First-principles data

Calculations on ordered NaIn₀.₅Ga₀.₅Te₂ [No. 38] with DFT (r2SCAN) yield a calculated energy gap of 0.7 eV.
Calculations on Ba₂CuOsO₆ [No. 87] (biaxial ε∥ = -4.5%, (001) plane) with hybrid DFT (HSE06) (remark: doubtful) yield a calculated energy gap of 0.0 eV.
With r2SCANh, we obtain for CuScS2 [P-4m2] a calculated energy gap of 2.2 eV. Experiment gives CuScS2 (P3m1) a band gap of 2.05 eV (powder, diffuse reflection spectroscopy).
With DFT (LDA), we obtain for BiAsTe [No. 62] (constrained to the BiAsSe lattice) a calculated energy gap of 0.0 eV.
With hybrid DFT (HSE06), we obtain for Ir₂Pb [No. 62] a calculated energy gap of 0.0 eV.
Calculations on CdGeO₃ [No. 167] (at 5 gigapascals) with DFT-PBEsol yield a calculated energy gap of 1.3 eV.
Calculations on GaAuTe₂ [No. 166] (constrained to the ScAuTe₂ lattice) with hybrid DFT (HSE06) yield a calculated energy gap of 0.0 eV.
With hybrid DFT (HSE06), we obtain for CsScTe₂ [No. 40] a calculated energy gap of 2.4 eV.
With r2SCAN-L, we obtain for KCd2Ge2As3 [R-3m] a calculated energy gap of 0.0 eV.
Calculations on Mn₄Ni₅ [No. 139] with HSE03 (remark: not the ground state; doubtful) yield a calculated energy gap of 0.0 eV.
With hybrid DFT (HSE06), we obtain for Ta₂MoO₈ [No. 35] a calculated energy gap of 2.5 eV.
Calculations on La₃Al₁₅Ge₅O₃₇ [No. 9] with hybrid DFT (HSE06) yield a calculated energy gap of 4.0 eV.
With hybrid DFT (HSE06), we obtain for MgLiCuSnSTe3 [P1] a calculated energy gap of 1.4 eV.
With DFT-PBEsol, we obtain for Y₂NiPdSi [No. 44] a calculated energy gap of 0.0 eV.
Calculations on Ta3N5 [Cmcm] with r2SCAN0 yield a calculated energy gap of 3.2 eV.
With DFT-PBEsol, we obtain for Ni₃Cu₃Ga₂ [No. 47] (biaxial ε∥ = -1.5%, (010) plane) a calculated energy gap of 0.0 eV.